Calculated properties

Calculations on B2 RuNb in Pm-3m with DFT (PBEsol) yield a theoretical density of 10.43 g/cm³, an average nearest-neighbor distance ⟨dNN⟩ of 2.717 Å, a lattice constant a of 3.137 Å and an avg. NN distance at the Nb site (8 neighbors) of 2.717 Å. Experiment gives it a = 3.184 Å (diffraction).
Calculations on TiSi2C3 in P3m1 with PET-OMat-S (machine-learned potential) yield a polycrystalline shear modulus in the Voigt-Reuss-Hill approximation of 91.68 GPa, an isotropic Young's modulus in the Voigt–Reuss–Hill (VRH) scheme of 235.7 GPa, a C11 of 362.5 GPa, a C12 of 103.8 GPa, a C13 of 82.48 GPa and a C33 of 384.0 GPa.
With DFT (PBE), we obtain for GaP in R-3m (-2.4% (10-10) biaxial strain) a cell volume per atom of 20.2 A^3/atom. Experiment gives unstrained GaP (F-43m) a volume of 20.24 Å³/atom (diffraction).
Calculations on CdTe in P63/mmc with MACE-MPA-0 (machine-learned potential) yield a Debye temperature from elastic wave velocities of 127.0 K. When CdTe (F-43m) is measured, the Debye temperature is 164 K (from elastic constants).
Calculations on Heusler VNi2Sn in Fm-3m with DFT (PBE) (remark: not the ground state) yield a maximum site-projected spin moment of 0.712 μ_B.
Calculations on Hf4SSe5Te2 in Pm with DFT (PBE) yield a near-Fermi-level density of states (DOS, window half-width ≈ 0.4 eV) of 0.386 states/eV per atom.
Calculations on HgIn2Te4 in Fmm2 with r2SCAN meta-GGA yield a relative energy vs. I-4 ordering of 1.317 meV atom⁻¹.
Calculations on WTa3O8 in Cmmm with MACE-MPA-0 (machine-learned potential) (remark: doubtful: it relaxed to a cell whose proportions differ from the given one's by over 8%; without LO-TO splitting) yield an ω_max(Γ) of 616 1/cm.
Calculations on Ga in Cmce (+0.5% (100) biaxial strain) with SevenNet-0 (machine-learned potential) (remark: doubtful: it relaxed to a cell whose proportions differ from the given one's by over 8%) yield an energy difference ΔE with respect to the unstrained lattice of 0.078 meV atom⁻¹ and a mean biaxial stress (tension positive) of 0.137 GPa.
Calculations on Lu2O3 in P-3m1 with vdW-DF yield a cell volume per atom of 13.6 A^3/atom. Measurements on Lu2O3 (I213) find a volume of 14.02 Å³/atom (diffraction).
Calculations on δ′-Ti2N in I41/amd (+1.5% biaxial strain in the (001) plane) with GFN1-xTB (tight binding) yield a cell volume per atom of 12.3 A^3/atom. Experimentally, unstrained Ti2N (I41/amd) has a volume of 12.58 Å³/atom (diffraction).
With GFN1-xTB (tight binding), we obtain for Ga3AlAs4 in R3m ([1-100] axis strained uniaxially by +1.5%) a cell volume per atom of 23.6 A^3/atom.
Calculations on InGaP2 in P3m1 (P3m1 atomic arrangement with 38% mixed pairs) with PET-MAD-S 1.6 (machine-learned potential) yield an E_form of -0.40 eV atom⁻¹.
Calculations on SnGe3O8 in C2/m with DFT-LDA yield a hole eff. mass (directional harmonic avg.) of 1.297 m_e.
Calculations on Hf3TiN4 in Pm-3m ([111] axis strained uniaxially by +1.5%) with r2SCAN meta-GGA yield a near-Fermi-level density of states (DOS, window half-width ≈ 0.2 eV) of 0.376 states/eV per atom, an energy difference ΔE with respect to the unstrained lattice of 2.490 meV atom⁻¹ and a uniaxial stress (tension positive) of 5.297 GPa.
With PET-MAD-S 1.6 (machine-learned potential), we obtain for TaZrN2 in P-6 a C44 of 162.7 GPa.